PBEsol run on CrCuAl2 (P4/mmm) finished: lattice constant a = 3.923 Å, cell parameter along the c axis = 3.329 Å
r2SCAN run on LaNi2Zn5, (010) film, about 7 Å thick (on the ordered crystal's own axes) finished: E_vac − E_F = 3.9 eV
rev-vdW-DF2 run on Co3Si (P63/mmc), germanium substitutional on silicon, 1 in 6 finished: density of electronic states g(E) within roughly 0.4 eV on either side of the Fermi level = 1.351 states/eV per atom
PBEsol+DMFT run on Cu8O7 (I-4m2), neutral vacant oxygen site (site 5 of 5), 30-atom cell finished: maximum PM-phase persistent d-shell moment = 0.827 μB, maximum instantaneous local moment of a d shell = 0.951 μB
HISS run on sillimanite (Al2SiO5) (Pnma), bismuth substitutional on aluminum (4-fold site), 1 in 16 (remark: doubtful: the cell isn't fully relaxed) finished: calculated largest spacing between adjacent energy levels near the Fermi level = 5.727 eV, calculated energy gap between occupied and unoccupied states = 5.727 eV [lab value: undoped Al2SiO5 (Pnma): band gap 9.1 eV (single crystal, XPS valence edge plus core-level electron energy loss onset)]
OFR2 run on MgCuAgI4 (I-4) finished: conduction-band effective mass = 0.25 m_e
HSE06 run on Zr6AlTe2 (P31m), phosphorus substitutional on tellurium, 1 in 6 finished: density of electronic states g(E) within roughly 0.4 eV on either side of the Fermi level = 0.509 states/eV per atom
HSE06 run on GaBAs2 (P3m1), neutral vacant arsenic site (next to 3 B and 1 Ga), 36-atom cell, from the pure elements (remark: doubtful: it includes the strain energy of another functional's geometry) finished: ΔE_f = 2.1 eV
r2SCAN run on Ti3Te4 (C2/m), (110) surface, 10.7 Å film finished: E_vac − E_F = 4.5 eV
MACE-MPA-0 (machine-learned potential) run on K2NaTlI4 (P2/m), neutral vacant iodine site (next to 3 K, 2 Na and 1 Tl), 32-atom cell, from the pure elements finished: ΔE_f = 2.3 eV
HISS+SOC run on Cd4AtCl7 (P1) finished: conduction-band effective mass = 0.43 m_e
mBEEF run on Ru3CoAl4 (I4/mmm) finished: density of electronic states g(E) within roughly 0.2 eV on either side of the Fermi level = 0.571 states/eV per atom